Benchmark for CH8CuN2O5P2 (C2/c)

Volume: calculated: r2SCAN+rVV10 9.29 Å³/atom | expt.: 9.81 Å³/atom (100 K, diffraction); 10.03 Å³/atom (293 K, diffraction)